tetragonal BeZnTe2 (I-42d) was studied in r²SCAN, where its mean lattice thermal conductivity at 300 K equals 15.91 W/(m K), its lattice thermal conductivity across the c axis at 300 K equals 16.21 W/(m K), its lattice thermal conductivity along the c axis at 300 K equals 15.32 W/(m K) and its mean lattice thermal conductivity at 300 K with a single isotope of each element equals 16.96 W/(m K).
trigonal CaZn2P2 (P-3m1) was studied in PET-OMat-S (machine-learned potential), where its mean lattice thermal conductivity at 300 K equals 4.917 W/(m K), its lattice thermal conductivity across the c axis at 300 K equals 5.426 W/(m K), its lattice thermal conductivity along the c axis at 300 K equals 3.897 W/(m K) and its mean lattice thermal conductivity at 300 K with a single isotope of each element equals 5.052 W/(m K). As measured, it has a thermal conductivity of 3.3 W/(m K) (295 K, experimental lattice thermal conductivity).
tetragonal ordered Mg0.6Zn0.4O (I4/mmm) was studied in r²SCAN, where its mean lattice thermal conductivity at 300 K equals 14.46 W/(m K), its lattice thermal conductivity across the c axis at 300 K equals 16.16 W/(m K) and its mean lattice thermal conductivity at 300 K with a single isotope of each element equals 14.80 W/(m K).
Within PET-OMAD-S (machine-learned potential), stannite-type copper zinc tin selenide is found to have a mean lattice thermal conductivity at 300 K of 6.950 W/(m K), a lattice thermal conductivity across the c axis at 300 K of 7.124 W/(m K), a lattice thermal conductivity along the c axis at 300 K of 6.604 W/(m K) and a mean lattice thermal conductivity at 300 K with a single isotope of each element of 7.048 W/(m K). When Cu2ZnSnSe4 (I-42m) is measured, the thermal conductivity is 3.2 W/(m K) (stannite, 298 K).